Computed values

Sc, slab model of the (111) surface, around 8 Å in thickness
functional: LDA
work function: 3.6 eV

MoN (Amm2), under -3% of biaxial strain in the (10-10) plane
functional: PBEsol
density of states within about 0.4 eV of the Fermi level: 0.512 states/eV per atom

HoN (Fm-3m)
functional: LAK
remark: not the ground state
magnetic moment: 2.0 μB per atom
experiment: saturation moment per atom 4.6 μB (0 K)

orthorhombic NbTiSi<sub>4</sub>(010) surface (Amm2), 7.0 Å thin film
functional: PBE
density of states within about 0.2 eV of the Fermi level: 0.484 states/eV per atom

tetragonal NbO<sub>2</sub> (I4<sub>1</sub>/a)
functional: PBE0
remark: doubtful
theoretical widest gap near the Fermi level: 2.006 eV
experiment: NbO2 (distorted rutile (tetragonal), I41/a): band gap 0.76 eV (film, 300 K, spectroscopic ellipsometry and absorption spectroscopy)

fluorite CdF2 (Fm-3m), (110) surface, 9.5 Å film
functional: LDA
electron affinity: 5.1 eV
experiment: CdF2 (fluorite, Fm-3m): electron affinity 4 eV (single crystal, photoemission yield)

orthorhombic GaScZnO<sub>4</sub> (Imma)
functional: HSEsol
theoretical band gap: 4.2 eV

orthorhombic TiHfSi<sub>4</sub>(110) surface (F222), 6.4 Å thin film
functional: PBE
density of states within about 0.2 eV of the Fermi level: 0.457 states/eV per atom

cubic SnS<sub>2</sub>(001) surface (Fd-3m), 10.4 Å thin film
functional: PBEsol
ionization energy: 6.0 eV
experiment: SnS2 (2H polytype, hexagonal layered, P-3m1): ionisation energy 6.44 eV (single crystal, (001) face, 300 K, XPS valence band and secondary electron cut-off)

cubic PbSn<sub>3</sub>Se<sub>4</sub> (Pm-3m)
functional: PBE
energy of mixing from PbSe and SnSe in the Fm-3m structure: 5.271 meV/atom

Ru2PSb (Pmn21), (010) surface, 19.4 Å film
functional: PBE
mean distance to the nearest neighbour: 2.442 Å
distance between the film's outermost nuclei: 18.69 Å
shortest distance between two atoms: 2.311 Å

hexagonal MoWSe<sub>2</sub>Te<sub>2</sub> (P-6m2), -0.75% biaxial strain in the (0001) plane, indexed on the ordered cell
functional: rev-vdW-DF2
lattice constant a: 3.362 Å
lattice constant c: 13.66 Å

SnGeSSe (Pmc21), sheet, 4 layers
functional: HSE06@PBE
remark: doubtful
ionization energy: 5.1 eV

NbAl12 (Im-3)
functional: PET-OMAD-S (machine-learned potential)
formation energy: -0.1 eV per atom

monoclinic AlInPAs (Cm)
functional: PBEsol
volume: 24 Å³ per atom

trigonal TiHf<sub>2</sub>CN<sub>2</sub> (P3m1), carbon-site phosphorus, 1/4 substitution
functional: r2SCAN
remark: doubtful
substitution energy: 1.5 eV